Simulation summary

PBEsol gives W₂MoSiC₄ (space group P3m1) a volume of 12.0 Å3/atom.
SevenNet-l3i5 (machine-learned potential) gives Co₃GaAlIn₂ (space group C2/m) a volume of 15.3 Å3/atom.
PBEsol gives NbCo₂Al₃ (space group P4/mmm) a volume of 12.9 Å3/atom.
HSE06 predicts that Hf₂N₂O (space group P2₁/m) has a volume of 12.5 Å3/atom.
PBEsol predicts that Cs2ThI6 (space group Fm-3m) has a volume of 46.7 Å3/atom.
LDA predicts that Cs2SnF6 (space group P-3m1) has a volume of 17.3 Å3/atom.
PET-OMAD-S (machine-learned potential) gives Ta2S5 (space group C2/c) a volume of 20.4 Å3/atom.
HSE06 predicts that HgZnS₂ (space group R3m) has a volume of 22.8 Å3/atom.
SevenNet-0 (machine-learned potential) predicts that Ta₃HfO₈ (space group Pmmm) has a volume of 12.2 Å3/atom.
HSE06 gives ZnCN2 (space group R-3m) a volume of 10.8 Å3/atom. As measured, ZnCN2 (I-42d) has a volume of 13.16 Å³/atom (293 K, diffraction).
HSE06 gives MgZn₂Te₃ (space group C222₁) a volume of 30.6 Å3/atom.
PET-OMat-S (machine-learned potential) predicts that K₂Al₂SeS₃ (space group P1) has a volume of 28.9 Å3/atom.